## BeAgVO₄ in I4̄, #82
mBJ results
calculated min. direct gap: 2.253 eV

## ordered Mg₀.₇₅Zn₀.₂₅O in C2/m, #12, (100) biaxial strain, ε∥ = +1.5%, ε⊥ = 0
PET-OMAD-S (machine-learned potential) results
E_strained − E_unstrained: 5.310 meV per atom
half-trace of the in-plane stress tensor (compression negative): 5.709 GPa

## PtPdAg4 in Pmmm
HSE results
bulk modulus B: 122 GPa

## Ba2ZnPb in Fm-3m
PBEsol+SOC results
calculated bandgap: 0.00 eV

## ordered Sn₀.₂₅Si₀.₇₅ in Pmmn, #59
GFN1-xTB (tight binding) results
lowest zone-centre optic mode frequency (negative when imaginary): 57.55 1/cm

## CdO in P6₃/m, #176
GW (G0W0 from HSE06) results
calculated bandgap: 1.18 eV
measured: CdO (Fm-3m): optical gap = 2.5 eV (direct)

## NiPtPd₈Bi₂ in C2/m, #12, at 1.5 GPa
PET-MAD-S 1.6 (machine-learned potential) results
remark: without LO-TO splitting
highest-frequency Γ mode without LO–TO splitting: 191 1/cm

## ordered AlAs₀.₅Sb₀.₅ in I4̄2d, #122, biaxially strained by +1.2% in the (001) plane
HSE results
calculated bandgap: 1.72 eV

## ordered Mg₀.₇₅Zn₀.₂₅S in R3̄m, #166, in the unit cell of Mg₃ZnSe₄
r²SCAN results
remark: without LO-TO splitting
highest-frequency Γ mode without LO–TO splitting: 337 1/cm

## KSrHgBi in F4̄3m, #216
DD-PBE0 results
calculated bandgap: 0.90 eV

## TiO2 in Pna21, +1% uniaxial strain along [010]
PET-OMAD-S (machine-learned potential) results
average volume per atom: 24.1 Å³ per atom
measured: unstrained TiO2 (P42/mnm): volume = 10.39 Å³/atom (300 K, diffraction)

## CuPd2Al4 in Cmmm
PET-OMat-S (machine-learned potential) results
formation energy: -0.56 eV per atom